DFT results

RPBE predicts that rhombohedral HgMgSeTe (No. 160) has a lowest optical phonon at the zone centre (negative if imaginary) of 22.21 cm⁻¹.
SCAN predicts that layered LiNiO$_2$ (No. 166) has a density of states within about 0.2 eV of the Fermi level of 0.504 states/eV per atom, a mean Fermi velocity of 1.911 10⁵ m/s, a spin polarisation near the Fermi level of 100 % and a largest spin moment on one atom of 1.040 μB.
SevenNet-0 (machine-learned potential) predicts that trigonal Ga$_3$PAs$_2$ (No. 156) ((0001) plane strained biaxially by -1.5%) has a volume of 22.3 Å³/atom.
PET-MAD-S 1.6 (machine-learned potential) predicts that tetragonal ZrHfO$_4$ (No. 115) ((001) plane strained biaxially by +2%) (remark: without LO-TO splitting) has a highest zone-center phonon frequency of 638 cm-1.
DFT-LDA predicts that hexagonal AlP$_2$N$_3$ (No. 187) has a density of states within about 0.4 eV of the Fermi level of 0.285 states/eV per atom.
rev-vdW-DF2 predicts that ClF3 (Cmc21) (remark: doubtful) has a mean electron effective mass of 4.23 m_e.
DFT (PBEsol) predicts that C40 TaSi$_2$ ((11$\bar{2}$0) plane strained biaxially by -1.5%) has a lattice constant a of 4.720 Å, a lattice constant c of 6.457 Å, a density of 9.381 g/cm³, a mean distance to the nearest neighbour of 2.534 Å, a shortest distance from Si to its first shell of neighbours of 2.517 Å and a longest distance from Si to its first shell of neighbours of 3.316 Å. As measured, unstrained TaSi2 (P6222) has a = 4.77, c = 6.55 Å and a density of 9.08 g/cm³.
DFT (PBEsol) predicts that a free-standing 2D crystal of PtTe$_2$ has a theoretical band gap of 0.70 eV.
DFT (PBEsol) gives rhombohedral Cr$_2$SbCl (No. 166) a net magnetic moment of 1.99 μB/atom.
DFT (PBEsol) predicts that orthorhombic Mg$_2$Sb$_3$AsO$_{12}$ (No. 35) has a volume of 10.9 Å³/atom.
CHGNet 0.3.0 (machine-learned potential) predicts that Pt2Si (I4/mmm) (+1.5% uniaxial strain along [001]) has a lowest optical phonon at the zone centre (negative if imaginary) of 84.71 cm⁻¹.
r2SCAN meta-GGA predicts that α-PbO2-type SnO$_2$ (No. 60) (uniaxially strained by -0.75% along [100]) has a static dielectric constant of 11.6. In the lab, unstrained SnO2 (P42/mnm) shows a static permittivity of 12.6.
DFT-LDA gives Mn3FeNi12 (P4/mmm) (+4.5% biaxial strain in the (001) plane) a net magnetic moment of 1.07 μB/atom.
r2SCAN meta-GGA predicts that monoclinic PtNi$_7$Ge$_7$Si (No. 8) ((001) plane strained biaxially by +1.6%) has a volume of 13.7 Å³/atom.
DFT-LDA predicts that zinc-blende GaP has a mean electron effective mass of 0.31 m_e. Measurements on it find an electron mass of 0.25 m_e (n-type, cyclotron mass, B along [100], pulsed-field cyclotron resonance).
DFT (PBE) gives monoclinic VPtTe$_4$ (No. 10) (remark: doubtful: it includes the strain energy of another functional's geometry) a formation energy of -0.28 eV/atom.